According to OFR2, Ca₂H₂O₂ClBr in P3m1 has a cell volume per atom of 16.1 Å^3/atom. According to DFT (r2SCAN), Li2Cd2PSb in R3m has a cell volume per atom of 21.8 Å^3/atom. At the vdW-DF3-opt2 level, W₂V₃ in R3̄m shows a cell volume per atom of 14.1 Å^3/atom. According to DFT-PBEsol, AlAuHf in P6₃/mmc has a cell volume per atom of 17.6 Å^3/atom. At the DFT (r2SCAN) level, In₃WNb₂Hf₆ in Cmmm shows a cell volume per atom of 20.6 Å^3/atom. At the hybrid DFT (HSE06) level, PtPdCd₂Ca in Cmcm shows a cell volume per atom of 21.8 Å^3/atom. According to hybrid DFT (HSE06), GeHf₂Te₃ in P3̄m1 has a cell volume per atom of 25.5 Å^3/atom. According to DFT (r2SCAN), AgCaSi₃ in I4mm has a cell volume per atom of 18.7 Å^3/atom. At the DFT (LDA) level, Al₂Ge₂Se₃S in Fmm2 shows a cell volume per atom of 21.4 Å^3/atom. At the mBEEF level, A15 V3Pb in Pm-3n shows a cell volume per atom of 15.5 Å^3/atom. When it is measured, the volume is 15.04 Å³/atom (diffraction). According to MACE-MPA-0 (machine-learned potential), Nb₄CN₃ in Pm has a cell volume per atom of 12.1 Å^3/atom. At the hybrid DFT (HSE06) level, Al₃CuNiRh in P4mm shows a cell volume per atom of 12.7 Å^3/atom. At the GFN1-xTB (tight binding) level, AlAs (aluminium arsenide) (+0.75% isotropic strain within the (001) plane) shows a cell volume per atom of 21.8 Å^3/atom. Measurements on unstrained AlAs (F-43m) find a volume of 22.67 Å³/atom (diffraction). At the optPBE-vdW level, GeSe₂ (germanium(IV) selenide) in P6₃mc (-3% isotropic strain within the (0001) plane) shows a cell volume per atom of 23.4 Å^3/atom. At the DFT-PBEsol level, Cu₂CdSiSe₄ in I4̄2m shows a cell volume per atom of 21.9 Å^3/atom. At the PET-MAD-S 1.6 (machine-learned potential) level, TiAg₂Li₂S₄ in C222 shows a cell volume per atom of 24.5 Å^3/atom.